DFT results

Cu2MgCa (R-3m, no. 166) by r2SCAN -> shear modulus 19.1 GPa, Young's modulus 50.1 GPa, Poisson ratio 0.31, density 3.84 g/cm³, hydrostatic bulk modulus 40.7 GPa, universal anisotropy index 0.45
La2Zr2O7 (C2/m) by r2SCAN -> shear modulus 22.3 GPa, Young's modulus 62.1 GPa, Poisson ratio 0.39, density 4.74 g/cm³, hydrostatic bulk modulus 86.1 GPa, universal anisotropy index 6.5; vs measured: La2Zr2O7 (Fd-3m): Young's modulus 239 GPa (powder), density 6.05 g/cm³, bulk modulus 168 GPa (powder, synchrotron XRD in a diamond anvil cell); La2Zr2O7 (pyrochlore, Fd-3m): shear modulus 94.2 GPa (ceramic, 298 K, fully dense value, ultrasonic pulse-echo), Poisson's ratio 0.268 (298 K, ultrasonic pulse-echo)
VY2O5 (C2/c, no. 15) by r2SCAN+U -> shear modulus 49.9 GPa, Young's modulus 127 GPa, Poisson ratio 0.28, density 4.56 g/cm³, hydrostatic bulk modulus 93.0 GPa, universal anisotropy index 0.88
Au8Cu2Mg (C2/m, no. 12) by r2SCAN -> shear modulus 28.2 GPa, Young's modulus 79.5 GPa, Poisson ratio 0.41, density 15.9 g/cm³, hydrostatic bulk modulus 143 GPa, universal anisotropy index 1.4